DFT results

Compound; Space group; System; observed; Functional; Remark; Result
AsCd2Cl; P3m1; -; -; DFT (PBE); without LO-TO splitting; maximum zone-center phonon frequency (no LO-TO splitting) 197 cm-1
Ge7O8Sn; Cm; -; -; rVV10; -; average distance from the O site to its 3 nearest neighbors 2.003 Å
As2B4NP; Pmm2; -; -; PBE+D3(BJ); -; cell volume per atom 14.8 A^3/atom
LaGe2SbTe5; P3m1; -; -; r2SCAN meta-GGA; doubtful: it includes the strain energy of another functional's geometry; enthalpy of formation -0.49 eV/atom
ilmenite-type magnesium metagermanate; -; under 1.5 GPa; -; DFT (PBEsol); -; volume change -0.832 %
fcc elemental tantalum; -; -; Ta (P-421m): volume = 18.44 Å³/atom (295 K, diffraction); vdW-DF-cx; -; cell volume per atom 18.4 A^3/atom
AgAuIn6; R-3m; -; -; PET-OMat-S (machine-learned potential); -; cell volume per atom 26.7 A^3/atom
CNb3O3Ta; R3m; -; -; MACE-MPA-0 (machine-learned potential); without LO-TO splitting; maximum zone-center phonon frequency (no LO-TO splitting) 588 cm-1